First-principles data

Hf2ZrSiO8 (P-4m2), at 1.5 GPa; DFT (PBE); V/N: 11 Å3/atom
phosphorus(III) iodide (P6₃); rev-vdW-DF2; V/N: 38 Å3/atom
rutile stannic oxide (P4₂/mnm), ε_biax = +0.75% in the (110) plane; PET-MAD-S 1.6+D3(BJ) (machine-learned potential); V/N: 12 Å3/atom [expt.: unstrained SnO2 (P42/mnm): volume 11.97 Å³/atom (diffraction)]
Ni₂Li₃O₂F₃ (I4/mmm); PBE+U; V/N: 9 Å3/atom
Ba2BiTaO6 (Amm2), started as Amm2; DFT (PBEsol); V/N: 17 Å3/atom
ZrTaNbN3 (Imm2), -0.5% uniaxial strain along [100]; DFT (PBE); V/N: 11 Å3/atom
Hf3Nb3Al2C4 (P3m1), at 2 GPa; r2SCAN meta-GGA; V/N: 14 Å3/atom
IrWO₄ (Cmmm), uniaxially strained by -0.8% along [010]; optB88-vdW; V/N: 11 Å3/atom